rhombohedral Zn3In2Se6 [#146] was studied in MACE-MPA-0 (machine-learned potential), where its volume equals 26.8 Å³/atom.
orthorhombic Ni3Se [#63] was studied in vdW-DF2, where its density of states within about 0.2 eV of the Fermi level equals 1.155 states/eV per atom.
Within DFT (PBEsol), tetragonal Sr2Au4AgSn3 [#115] ((001) in-plane biaxial strain of +2%, no out-of-plane cell relaxation) is found to have a density of states within about 0.2 eV of the Fermi level of 0.370 states/eV per atom, an energy relative to the unstrained cell of 8.542 meV/atom and a mean in-plane stress, positive in tension of 2.712 GPa.
Within EAM (force field), tetragonal TaMoCo4Al2 [#123] (under biaxial strain of +1.5% in the (001) plane) is found to have an energy relative to the unstrained cell of 0.678 meV/atom and a mean in-plane stress, positive in tension of 0.649 GPa.
Within PBEsol+D4, monoclinic CmS2 [#11] (+1.6% strain along [001], no Poisson relaxation) is found to have a net magnetic moment of 0.00 μB/atom.
Within PBEsol+SOC, tetragonal TiFe3Al2 [#123] ((001) in-plane biaxial strain of -3.6%, no out-of-plane cell relaxation) is found to have a density of states within about 0.2 eV of the Fermi level of 0.932 states/eV per atom, a largest spin moment on one atom of 0.822 μB and a largest orbital moment on one atom, in size of 0.044 μB.
tetragonal ScPd8 [#139] was studied in DFT (PBEsol), where its density of states within about 0.2 eV of the Fermi level equals 1.079 states/eV per atom, its shear modulus (Hill average) equals 63.77 GPa, its Young's modulus (Hill average) equals 171.8 GPa, its elastic constant C11 equals 295.0 GPa, its elastic constant C12 equals 103.4 GPa and its elastic constant C13 equals 163.8 GPa.
tetragonal InMo [#129] was studied in PBEsol+DMFT, where its computed band gap equals 0.00 eV.
monoclinic Sr2BiSbO4BrCl [#6] (at a pressure of 8 GPa) was studied in WC, where its mean electron effective mass equals 0.64 m_e.
Within HSE06 hybrid DFT, tetragonal calcium titanium trioxide perovskite (remark: doubtful) is found to have a mean electron effective mass of 0.77 m_e.
Within HSE06 hybrid DFT, hexagonal TiCrIr6 [#187] is found to have a formation energy of -0.39 eV/atom.
Within r2SCAN meta-GGA, rhombohedral CuAu2Sn4 [#166] is found to have a formation energy of -0.05 eV/atom.
orthorhombic Fe5Ge2 [#72] (under biaxial strain of -2% in the (001) plane) was studied in SevenNet-0 (machine-learned potential), where its volume equals 12.5 Å³/atom.
Cs3KPd2H4 [Amm2] was studied in r2SCAN meta-GGA, where its volume equals 25.6 Å³/atom.
tetragonal CuAgCrO4 [#82] was studied in vdW-DF2, where its mean electron effective mass equals 0.75 m_e.
Sr2Ti2Sb2OF2 [I4/mmm] (+1% biaxial strain in the (001) plane) was studied in DFT (PBEsol), where its volume equals 19.3 Å³/atom.
Within HSE06 hybrid DFT, cubic radium oxide (RaO) [#216] is found to have a volume of 28.3 Å³/atom.
Within TASK, cubic Cs2PbHgCl6 [#225] (uniaxial [111] strain of -1.2%) (remark: doubtful) is found to have a mean electron effective mass of 0.31 m_e.
tetragonal elemental sulfur (S) [#136] was studied in r2SCAN+rVV10, where its volume equals 22.9 Å³/atom. In experiments on S (Fddd), the volume is 25.76 Å³/atom (298 K, diffraction).
tetragonal ScAg2O4 [#88] (uniaxial [001] strain of -1.5%) was studied in r2SCAN meta-GGA, where its lattice constant a equals 5.771 Å, its lattice constant c equals 9.665 Å, its density equals 6.699 g/cm³, its mean distance to the nearest neighbour equals 2.091 Å, its shortest distance from O to its first shell of neighbours equals 2.067 Å and its longest distance from O to its first shell of neighbours equals 2.302 Å.
Within HSE06 hybrid DFT, KNaBeGeCl6 [R3] (-2% biaxial strain in the (0001) plane) is found to have a lattice constant a of 6.680 Å, a lattice constant c of 22.61 Å, a density of 2.032 g/cm³, a mean distance to the nearest neighbour of 2.304 Å, a shortest distance from Na to its first shell of neighbours of 2.855 Å and a longest distance from Na to its first shell of neighbours of 2.908 Å.
rhombohedral Au3TaS3Te [#160] was studied in DFT-LDA, where its mean electron effective mass equals 0.23 m_e.
monoclinic MgBe2S3 [#9] was studied in HSE06 hybrid DFT, where its computed band gap equals 4.11 eV.
Within r2SCAN meta-GGA, orthorhombic ordered In0.25Ga0.5Al0.25Sb [#40] is found to have a median energy of the optical transitions of 3.355 eV and an energy relative to the I-4 order of 9.283 meV/atom.
tetragonal Ag3AuIn8 [#98] was studied in HSE06 hybrid DFT (remark: doubtful), where its density of states within about 0.4 eV of the Fermi level equals 0.313 states/eV per atom.
orthorhombic Cd2BeS2Se [#44] was studied in DFT (PBEsol), where its transverse speed of sound in a polycrystal equals 2.274 km/s and its elastic Debye temperature equals 272.1 K.
Within DFT (PBEsol), rhombohedral BaCaBiBr [#166] is found to have a mean electron effective mass of 0.64 m_e.
monoclinic IrRhSi2 [#11] was studied in SCAN, where its computed band gap equals 0.00 eV.
Within r2SCAN meta-GGA, monoclinic ordered Hf0.5Zr1.5NiGeSi [#8] ((010) in-plane biaxial strain of -4.5%, no out-of-plane cell relaxation) is found to have a mean distance to the nearest neighbour of 2.418 Å, a shortest distance from Hf to its first shell of neighbours of 2.654 Å and a longest distance from Hf to its first shell of neighbours of 2.902 Å.
monoclinic ordered InSbS1.5Te1.5 [#10] (applied [100]–[010] shear of +1.2%) was studied in TM, where its density of states within about 0.2 eV of the Fermi level equals 0.222 states/eV per atom.
Within HSE06+D3(BJ), α-SnO [P4/nmm] (+3.6% shear strain between [001] and [110]) is found to have a computed smallest direct gap of 2.582 eV. In experiments on unstrained SnO (P4/nmm), the smallest direct gap is 2.5 eV.
tetragonal Ca3HfSnO7 [#107] was studied in r2SCAN meta-GGA, where its density equals 5.376 g/cm³, its mean distance to the nearest neighbour equals 2.115 Å, its lattice constant a equals 4.047 Å, its lattice constant c equals 19.97 Å and its mean distance from the Sn site to its 6 nearest neighbours equals 2.023 Å.